First-principles data

With MACE-MPA-0 (machine-learned potential), we obtain for Zr3Ge3N8 (space group R3) a bulk modulus of 113 GPa.
Calculations on NiFe intermetallic (space group C2/m) (-1.5% axial strain in the [010] direction) with DFT-PBE yield a lattice constant a of 9.383 Å, a lattice constant b of 2.471 Å, a lattice constant c of 4.406 Å, a density of 8.431 g/cm³, a mean distance to the nearest neighbour of 2.471 Å and a shortest distance from Fe to its first shell of neighbours of 2.471 Å. Experimentally, unstrained NiFe (tetrataenite, P4/mmm) has a density of 8.275 g/cm³ (calculated from cell).
With DFT (LDA), we obtain for Pb$_{4}$S$_{3}$Te (space group Cc) (P1 ordered phase, 42% dissimilar pairs) (remark: doubtful: it includes the strain energy of another functional's geometry) an energy relative to the C2/m order of -0.724 meV/atom.
Calculations on GaAlAsSb (space group P3m1) with DFT (LDA) yield a lowest optical phonon at the zone centre (negative if imaginary) of 46.45 cm⁻¹.
With PET-OMAD-S (machine-learned potential), we obtain for ZnSe (space group P6422) a volume of 20.2 Å³/atom. In experiments on ZnSe (F-43m), the volume is 22.55 Å³/atom (diffraction).
With PET-OMat-S (machine-learned potential), we obtain for Ru$_{3}$Pt intermetallic (space group Pm$\bar{3}$m) a longitudinal speed of sound in a polycrystal of 5.994 km/s, a transverse speed of sound in a polycrystal of 3.512 km/s and an elastic Debye temperature of 479.1 K.
With PBEsol+D3(BJ), we obtain for calcium zinc phosphide (CaZn$_{2}$P$_{2}$) (space group P$\bar{3}$m1) ((0001) plane strained biaxially by +2%, remaining dimensions unchanged) a hole mass (harmonic mean over directions) of 0.240 m_e, an energy relative to the unstrained cell of 8.612 meV/atom and a mean in-plane stress, positive in tension of 4.008 GPa.
With GFN1-xTB (tight binding), we obtain for Bi2Te3 (space group R-3m) (+2.4% biaxial strain in the (0001) plane) an energy relative to the unstrained cell of 4.610 meV/atom and a mean in-plane stress, positive in tension of 1.015 GPa.